Simulation summary

Crystal & Space group & experimental value & Theory & Formation energy [eV atom⁻¹] \\
\hline
Na2MgCl4 & Pbam & - & r²SCAN+rVV10 & -2.18 \\
Ag3Sb & Pmmn, No. 59 & formation enthalpy = 1.13 kJ/mol (powder, EMF of galvanic cells) & r2SCAN meta-GGA & 0.04 \\
Ti2Hf2C3 & C2/m, No. 12 & - & r2SCAN meta-GGA & -0.96 \\
CaLiPO4 & P6_1, No. 169 & - & r2SCAN meta-GGA & -2.91 \\
Al2SeS2 & I4_1md, No. 109 & - & r²SCAN+rVV10 & -1.16 \\
LaYO3 & Ibca & - & HSE06 hybrid DFT & -3.59 \\
Cu2SrO3 & Cmmm, No. 65 & - & r²SCAN+U & -1.59 \\
TiMgBi2O6 & R3, No. 146 & - & r²SCAN+rVV10 & -2.32 \\
HfTe4 & P4/mcc, No. 124 & - & r²SCAN+rVV10 & -0.58 \\
ferroelectric NbLiO3 & - & formation enthalpy = -1338 kJ/mol & HSE06 hybrid DFT & -2.66 \\
Cu2FeI4 & I-42m & - & HSE06 hybrid DFT & -0.49 \\
K2Mg3H8 & Cmmm & - & r2SCAN meta-GGA & -0.31 \\